When orthorhombic mercuric chloride (Pnma, orthorhombic) is calculated with rev-vdW-DF2, the D_calc is 5.47 g cm⁻³ and the E_hull (compound itself excluded from the hull) is -84 meV atom⁻¹. Experimentally, HgCl2 (Pnma) has a density of 5.44 g/cm³ (orthorhombic, 298 K).
When rhombohedral Ca₆WMoO₁₂ (R3̄, rhombohedral) is calculated with r2SCAN, the net magnetic moment μ is 0.00 μ_B/atom.
We ran r2SCAN on tetragonal Hg₂SnSe₄ (I4̄, tetragonal) and found that its formation energy from the elements is -0.33 eV/atom.
We ran r2SCAN on orthorhombic La₃W₂N₇ (Fmm2, orthorhombic) and found that its formation energy from the elements is -1.30 eV/atom.
We ran r2SCAN on monoclinic MgCdV₂O₆ (P2₁/m, monoclinic) and found that its net magnetic moment μ is 0.20 μ_B/atom.
When orthorhombic barium monoferrite (Fmmm, orthorhombic) is calculated with r2SCAN, the max. atomic moment is 3.48 μ_B, the J_s is 0.00 T and the energy of the lowest non-ferromagnetic order relative to the ferromagnetic state is -330 meV per magnetic atom. Experiment gives BaFe2O4 (gamma, stuffed tridymite, orthorhombic Cmc2_1, Cmc21) an ordered moment of 3.74 μB (for Fe, 300 K, neutron powder diffraction).
When tetragonal lanthanum oxytelluride (I4/mmm, tetragonal) is calculated with r2SCAN+rVV10, the shear elastic modulus is 38 GPa and the Young's modulus of elasticity is 98 GPa.
We ran PBE on rhombohedral NiPtF₆ (R3̄, rhombohedral) and found that its max. atomic moment is 1.61 μ_B, its J_s is 0.23 T and its energy of the lowest non-ferromagnetic order relative to the ferromagnetic state is 4 meV per magnetic atom. As measured, it has a saturation moment per atom of 0.136 μB (LiSbF6 type, 4.2 K, magnetization vs 1/H).